Calculated properties

We ran r²SCAN+rVV10 on rhombohedral UAgBa3S6 (R-3c) and found that its calculated least direct gap is 1.42 eV and its calculated band gap with spin-orbit coupling is 1.23 eV.
We ran r²SCAN on monoclinic Sm4N2S3 (C2/m) (remark: 4f levels left out) and found that its calculated least direct gap is 1.60 eV.
We ran r²SCAN on orthorhombic CuNa2As (Cmcm) and found that its calculated least direct gap is 0.98 eV.
When orthorhombic SnPtS (Pca21) is calculated with r²SCAN, the calculated least direct gap is 0.96 eV and the calculated band gap with spin-orbit coupling is 0.76 eV.
We ran r²SCAN+rVV10 on trigonal W3Te2Se2S2 (P3m1) and found that its calculated least direct gap is 0.14 eV and its calculated band gap with spin-orbit coupling is 0.00 eV.
We ran r²SCAN on cubic double perovskite BiYBa2O6 and found that its calculated least direct gap is 2.86 eV and its calculated band gap with spin-orbit coupling is 2.85 eV.
We ran r²SCAN on SrHfN2 (P4/nmm) and found that its calculated least direct gap is 1.97 eV and its calculated band gap with spin-orbit coupling is 1.90 eV.
When monoclinic strontium magnesium diphosphate (P21/c) is calculated with r²SCAN, the calculated least direct gap is 6.26 eV.
We ran r²SCAN+rVV10 on monoclinic Hg5TlCl11 (C2/m) and found that its calculated least direct gap is 3.38 eV and its calculated band gap with spin-orbit coupling is 2.96 eV.
When tetragonal Mg2TeS (I-42d) is calculated with r²SCAN+rVV10, the calculated least direct gap is 3.11 eV and the calculated band gap with spin-orbit coupling is 3.00 eV.
When Li2In2SiS6 (Cc) is calculated with r²SCAN, the calculated least direct gap is 2.65 eV. Measurements on it find a band gap of 3.61 eV.
When trigonal BiGeSbO6 (P312) is calculated with r²SCAN, the calculated least direct gap is 3.45 eV and the calculated band gap with spin-orbit coupling is 2.53 eV.
We ran r²SCAN on orthorhombic barium gallate (Ama2) and found that its calculated least direct gap is 3.72 eV.
We ran r²SCAN on La2Hf2O5Se2 (I4/mmm) and found that its calculated least direct gap is 2.27 eV and its calculated band gap with spin-orbit coupling is 2.13 eV.
We ran r²SCAN+rVV10 on trigonal InAgP2Se6 (P-31c) and found that its calculated least direct gap is 1.04 eV.
We ran r²SCAN+rVV10 on TlF (Pbcm) and found that its calculated least direct gap is 3.33 eV and its calculated band gap with spin-orbit coupling is 2.95 eV.
We ran r²SCAN on monoclinic NbLa2KO6 (C2/m) and found that its calculated least direct gap is 4.22 eV.
We ran r²SCAN+rVV10 on rhombohedral GdCsS2 (R-3m) and found that its calculated least direct gap is 2.54 eV.
We ran r²SCAN+rVV10 on orthorhombic GaNaK2P2 (Ibam) and found that its calculated least direct gap is 1.92 eV.
When tetragonal Ca2Ge7O16 (P-4b2) is calculated with r²SCAN, the calculated least direct gap is 3.90 eV. Experiment gives it an optical gap of 5.5 eV (powder, diffuse reflectance).
When monoclinic Cr2GaKO8 (C2/m) is calculated with r²SCAN, the calculated least direct gap is 2.74 eV.
When cubic TiGeF6 (Fm-3m) is calculated with r²SCAN+U, the calculated least direct gap is 3.04 eV.
When monoclinic SrBiO5N (Cm) is calculated with r²SCAN, the calculated least direct gap is 2.60 eV and the calculated band gap with spin-orbit coupling is 2.39 eV.
When GeS (P4/nmm) is calculated with r²SCAN+rVV10, the calculated least direct gap is 0.85 eV. Measurements on GeS (Pnma) find a smallest direct gap of 1.59 eV (single crystal, 295 K, photoreflectance).
We ran r²SCAN+rVV10 on orthorhombic BaK4Br6 (Cmcm) and found that its calculated least direct gap is 4.88 eV.
When trigonal strontium magnesium niobate (P-3m1) is calculated with r²SCAN, the calculated least direct gap is 3.51 eV.
We ran r²SCAN on monoclinic scandium orthoniobate (C2/m) and found that its calculated least direct gap is 4.21 eV. When ScNbO4 (monoclinic wolframite-type, P2/c) is measured, the band gap is 4.8 eV (powder, UV-vis diffuse reflectance).
We ran r²SCAN on orthorhombic AlScSr2S5 (Cmc21) and found that its calculated least direct gap is 2.44 eV.
We ran r²SCAN+rVV10 on trigonal MoWSeS3 (P3m1) and found that its calculated least direct gap is 0.99 eV and its calculated band gap with spin-orbit coupling is 0.76 eV.
When tetragonal AgCsCl2 is calculated with r²SCAN+rVV10, the calculated least direct gap is 3.17 eV.
We ran r²SCAN+rVV10 on tetragonal Sn2CdBeAs4 (I-4) and found that its calculated least direct gap is 0.49 eV and its calculated band gap with spin-orbit coupling is 0.39 eV.
We ran r²SCAN on cubic GeSe2O6 (Pa-3) and found that its calculated least direct gap is 4.00 eV. In the lab, GeSe2O6 (P21/c) shows a band gap of 5.27 eV (powder, optical diffuse reflectance).